First-principles data

PBE predicts that ordered Sn0.25Si0.75 (space group No. 160) has a volume of 24 Å^3/atom.
LDA predicts that a sheet of TiZrTaSe6 (remark: doubtful) has a DOS within ~0.2 eV of EF of 0.475 states/eV per atom.
PBE gives SnSi5Ge6 (space group No. 5) (-1% biaxial strain in the (010) plane) a volume of 23 Å^3/atom.
LDA predicts that GaBNAs (space group No. 156) has a DOS within ~0.2 eV of EF of 0.215 states/eV per atom.
LDA predicts that InGaAl2N4 (space group I-4) (at 7.5 GPa) has a calculated electronic band gap of 2.4 eV.
PBEsol gives Zn3Ge2 (space group No. 127) (at 12 GPa) a calculated electronic band gap of 0.0 eV.
AM05 gives Ti (space group Fm-3m) a volume of 17 Å^3/atom. Measurements on Ti (P63/mmc) find a volume of 17.66 Å³/atom (diffraction).
GFN1-xTB (tight binding) predicts that wurtzite Si0.5Ge0.5 (at 4 GPa) has an enthalpy referenced to the sphalerite-type structure of 12.92 meV per atom.
PBEsol gives BiGaS3 (space group No. 161) (at 0.5 GPa) a hole eff. mass (directional harmonic avg.) of 0.491 mₑ, an elastic constant C11 of 101.3 GPa, an elastic constant C12 of 77.34 GPa, an elastic constant C13 of 34.18 GPa and an elastic constant C33 of 70.05 GPa.
LDA predicts that Pb3ZrTi2O9 (space group No. 6) (+2% biaxial strain in the (010) plane) has a calculated direct gap Eg,dir of 2.240 eV.
SevenNet-0 (machine-learned potential) gives RbLiMgF4 (space group No. 123) (remark: without LO-TO splitting) a highest optical phonon frequency at Γ of 515 1/cm.
PBE+D3(BJ) gives ordered Hf0.5Ti0.5S2 (space group No. 164) (-1% biaxial strain in the (0001) plane) a ΔE vs. the undeformed cell of 2.550 meV per atom and a mean in-plane normal stress in the tension-positive convention of -1.799 GPa.
r2SCAN+SOC gives ZrNbC2 (space group No. 166) a volume of 12 Å^3/atom.
rSCAN gives MoTaSe4 (space group No. 187) a DOS within ~0.2 eV of EF of 0.409 states/eV per atom.
PET-OMAD-S (machine-learned potential) gives a sheet of PbO (-1.2% uniaxial strain in its plane, at right angles to a shortest lattice vector) a ΔE vs. the undeformed cell of 0.240 meV per atom and a uniaxial stress (tension positive) of -0.196 N/m.
GW (G0W0 from PBE) gives barium chloride (space group No. 189) (-3% uniaxial strain along [0001]) a calculated direct gap Eg,dir of 6.540 eV.
rev-vdW-DF2 predicts that AlB2N3 (space group No. 8) (at 3 GPa) has a volume of 9 Å^3/atom.
PBEsol predicts that BiAlPAs (space group No. 25) has a formation energy per atom of 0.0 eV atom⁻¹.
r2SCAN gives barium iodide (space group No. 62) a minimum optical phonon frequency ω_min at the Γ point (imaginary modes negative) of 24.13 1/cm, a direction-averaged optical dielectric constant of 3.979 and a long-wavelength refractive index n∞ averaged over polarisation directions of 1.995.
PBE+D3(BJ) gives SbVCl4I4 (space group No. 47) a volume of 30 Å^3/atom.
PBEsol predicts that WC-type vanadium nitride (remark: doubtful) has a DOS within ~0.2 eV of EF of 0.152 states/eV per atom.
PET-OMat-S (machine-learned potential) gives Ni3Ag3Sn2 (space group Pm) (+2% biaxial strain in the (001) plane) a volume of 16 Å^3/atom.
PBE gives CdZnO2 (space group P-4m2) (+3% shear strain between [110] and [001]) (remark: doubtful: so small a gap may close between the k-points) a calculated electronic band gap of 0.0 eV.
PBEsol gives CoIrPt2CuAl5 (space group No. 6) a formation energy per atom of -0.7 eV atom⁻¹.
PET-MAD-S 1.6 (machine-learned potential) predicts that palladium silicide (space group No. 58) (at 15 GPa) has a volume of 13 Å^3/atom. As measured, Pd2Si (P-62m) at ambient pressure has a volume of 13.94 Å³/atom (diffraction).
PBE predicts that La5CrSn3 (space group P63/mcm) has a net magnetization of 0.0 μB per atom.
PBE gives Nb4CN3 (space group No. 164) (-1.6% biaxial strain in the (11-20) plane) a DOS within ~0.2 eV of EF of 0.303 states/eV per atom, a ΔE vs. the undeformed cell of 11.56 meV per atom and a mean in-plane normal stress in the tension-positive convention of -10.83 GPa.
r2SCAN gives K2Zn6O7 (space group P42/mnm) (+0.75% biaxial strain in the (100) plane) a volume of 13 Å^3/atom. Experimentally, unstrained K2Zn6O7 (P42nm) has a volume of 13.20 Å³/atom (diffraction).
r2SCAN gives Zr2Ti2Pt3Si5 (space group No. 5) (on the lattice of Zr2Ti2Ge3Si5) a DOS within ~0.4 eV of EF of 0.629 states/eV per atom.
PBE gives zinc-blende aluminum phosphide (on the lattice of GaP) (remark: without LO-TO splitting) a highest optical phonon frequency at Γ of 427 1/cm. In experiments on unstrained AlP (F-43m), the zone-centre TO phonon is 54.6 meV, or 440 cm⁻¹ (300 K).
optB88-vdW predicts that AuIn3 (space group No. 139) has a DOS within ~0.2 eV of EF of 0.452 states/eV per atom and an avg. Fermi velocity vF of 12.63 10⁵ m/s.
PET-MAD-S 1.6 (machine-learned potential) predicts that thallium lead iodide (space group No. 221) (remark: without LO-TO splitting) has a highest optical phonon frequency at Γ of 93 1/cm.